We ran r2SCAN+D3(BJ) on ordered PtSSe0.5Te0.5 (Pm, No. 6) and found that its mean atomic volume is 20.2 A^3/atom.
We ran DFT-r2SCAN on In2Al2N3P (C2, No. 5) and found that its mean atomic volume is 14.8 A^3/atom.
When NbCo4Al (F-43m, No. 216) (-0.75% uniaxial deformation along [001]) is calculated with DFT-r2SCAN, the mean atomic volume is 11.8 A^3/atom.
We ran DFT-r2SCAN on MgLa2HfO6 (R3, No. 146) (remark: doubtful) and found that its mean atomic volume is 13.1 A^3/atom.
Measurements on K3Cu3P2 (R-3m) find a volume of 23.53 Å³/atom (diffraction). When K3Cu3P2 (R-3m, No. 166) is calculated with DFT-HSE06, the mean atomic volume is 23.9 A^3/atom.
We ran DFT-PBEsol on Zr4Si2CN (P-3m1) and found that its mean atomic volume is 15.4 A^3/atom.
We ran CHGNet 0.3.0 (machine-learned potential) on magnesium cyanamide (R-3m, No. 166) (+1% uniaxial deformation along [0001]) and found that its mean atomic volume is 11.3 A^3/atom.
In the lab, NbRh3 (Pm-3m) shows a volume of 14.43 Å³/atom (diffraction). We ran DFT-HSE06 on L12 NbRh3 and found that its mean atomic volume is 14.2 A^3/atom.
When CaAlAs (I4/mmm, No. 139) is calculated with optB86b-vdW, the mean atomic volume is 21.5 A^3/atom.
When CdZnIn4O8 (R3m) is calculated with DFT-r2SCAN, the mean atomic volume is 13.3 A^3/atom.
We ran B3LYP+SOC on ordered Ge0.625Si0.375 (Cm, No. 8) ((010) biaxial strain, ε = -1%) and found that its mean atomic volume is 22.2 A^3/atom.
We ran HISS on B4N2PAs (P3m1, No. 156) (at p = 6 GPa) and found that its mean atomic volume is 8.8 A^3/atom.
We ran PET-OMAD-S (machine-learned potential) on ordered Sn0.6Si0.3Ge0.1 (R3m, No. 160) (at p = 4.5 GPa) and found that its mean atomic volume is 26.6 A^3/atom.
We ran r2SCAN+SOC on Mo4AlPt3 (Amm2, No. 38) and found that its mean atomic volume is 15.1 A^3/atom.
We ran DFT-r2SCAN on CaLaNi2Si4 (Amm2, No. 38) ((100) biaxial strain, ε = +1%) and found that its mean atomic volume is 17.6 A^3/atom.
We ran DFT (LDA) on ZrRhPtIn (I-4m2, No. 119) and found that its mean atomic volume is 16.6 A^3/atom.